Task: estimate the DFT-r2SCAN result for CeSnO₄ [P4/mmm, #123] (-4.5% biaxial strain in the (001) plane).
Answer: mean atomic volume 11.4 Å³/atom

Q: What does GAM give for TaNb2W2Ti [Cmmm]?
A: The mean atomic volume is 17.2 Å³/atom.

Task: estimate the DFT-r2SCAN result for La₂Rh₂Ag [P2/m, #10] (-2.4% biaxial strain in the (001) plane).
Answer: mean atomic volume 23.0 Å³/atom

Q: What does DFT-HSE06 give for wurtzite aluminum arsenide [P6₃mc, #186] (at 1 GPa)?
A: The mean atomic volume is 22.6 Å³/atom.
In the lab, AlAs (F-43m) at ambient pressure shows a volume of 22.67 Å³/atom (diffraction).

Q: What does DFT (LDA) give for NiAl₂ [Immm, #71]?
A: The mean atomic volume is 12.7 Å³/atom.

Task: estimate the LAK result for Sr4Ir4AlSnSi2 [I4mm].
Answer: mean atomic volume 24.2 Å³/atom

Q: What does DFT-r2SCAN give for SnSi₄GeC₄ [Cm, #8]?
A: The mean atomic volume is 13.1 Å³/atom.

Q: What does DFT-r2SCAN give for Ca2Zn5O7 [R3m]?
A: The mean atomic volume is 13.3 Å³/atom.

Q: What does DFT-r2SCAN give for AgBTe2 [C2/m]?
A: The mean atomic volume is 24.9 Å³/atom.

Task: estimate the DFT-r2SCAN result for zinc telluride (+2.4% uniaxial strain along [110]).
Answer: mean atomic volume 28.8 Å³/atom
Experiment gives unstrained ZnTe (F-43m) a volume of 28.22 Å³/atom (diffraction).

Q: What does DFT-HSE06 give for Cu₂InBSe₄ [I4̄, #82]?
A: The mean atomic volume is 20.8 Å³/atom.

Q: What does DFT (LDA) give for ScAgSe₂ [R3m, #160] (-1.5% uniaxial strain along [0001])?
A: The mean atomic volume is 22.2 Å³/atom.

Task: estimate the HSE06+D3(BJ) result for PtNiTe₄ [P2/m, #10].
Answer: mean atomic volume 22.1 Å³/atom

Q: What does r2SCAN+D3(BJ) give for gallium(III) phosphide?
A: The mean atomic volume is 20.3 Å³/atom.
Experimentally, it has a volume of 20.24 Å³/atom (diffraction).

Task: estimate the PET-OMAD-S+D3(BJ) (machine-learned potential) result for sulphur [C222₁, #20].
Answer: mean atomic volume 21.4 Å³/atom
As measured, S (Fddd) has a volume of 25.76 Å³/atom (298 K, diffraction).

Q: What does DFT-HSE06 give for Mg₂LaYSc₂Pt₄ [C222, #21]?
A: The mean atomic volume is 21.4 Å³/atom.

Q: What does BEEF-vdW give for TaRu3Al2 [Cmmm]?
A: The mean atomic volume is 14.5 Å³/atom.

Q: What does SG4 give for Pt5Ag4 [I4/mmm]?
A: The mean atomic volume is 15.5 Å³/atom.

Q: What does DFT-r2SCAN give for V₂Mn₃Al [P4/mmm, #123] (remark: doubtful)?
A: The mean atomic volume is 13.8 Å³/atom.

Q: What does DFT-r2SCAN give for LaNaOSe [P4/nmm, #129]?
A: The mean atomic volume is 21.3 Å³/atom.

Q: What does r2SCAN+SOC give for Ti₂Zr₂BiSb [Cmcm, #63]?
A: The mean atomic volume is 21.6 Å³/atom.

Task: estimate the DFT-PBEsol result for CsLi₂TeBr [I4mm, #107].
Answer: mean atomic volume 29.8 Å³/atom

Task: estimate the DFT-HSE06 result for SnGe₅C₂ [Cmm2, #35] (at 6 GPa) (remark: doubtful: the cell's symmetry or starting geometry may have kept it from a lower structure).
Answer: mean atomic volume 16.9 Å³/atom

Q: What does DFT-PBEsol give for Sn₂Ge₃S₂Te₃ [Cm, #8] (+0.5% uniaxial strain along [100])?
A: The mean atomic volume is 25.3 Å³/atom.

Task: estimate the BLYP result for Pd₂NiSn [P4/mmm, #123].
Answer: mean atomic volume 16.5 Å³/atom

Task: estimate the DFT-r2SCAN result for In4SiGe3P4 [Cm].
Answer: mean atomic volume 24.6 Å³/atom

Task: estimate the SevenNet-l3i5 (machine-learned potential) result for NiSnSb [Pmn21] (remark: doubtful: it relaxed to a cell whose proportions differ from the given one's by over 8%).
Answer: mean atomic volume 21.1 Å³/atom

Task: estimate the PET-OMat-S (machine-learned potential) result for MgZrCo [Cmcm] (at 9 GPa).
Answer: mean atomic volume 16.8 Å³/atom

Task: estimate the PET-OMat-S (machine-learned potential) result for Föppl-structure lithium peroxide (+0.8% biaxial strain in the (0001) plane).
Answer: mean atomic volume 8.4 Å³/atom
In the lab, unstrained LiO (P63/mmc) shows a volume of 8.37 Å³/atom (diffraction).

Task: estimate the DFT-PBEsol result for In2Al3P4As [R3m].
Answer: mean atomic volume 22.8 Å³/atom

Task: estimate the DFT-r2SCAN result for wurtz-stannite Ag₂ZnSiS₄ (-2% biaxial strain in the (001) plane).
Answer: mean atomic volume 20.3 Å³/atom

Task: estimate the MS-PBEl result for BaSrCa₂Zn₂Te₆ [Amm2, #38].
Answer: mean atomic volume 34.1 Å³/atom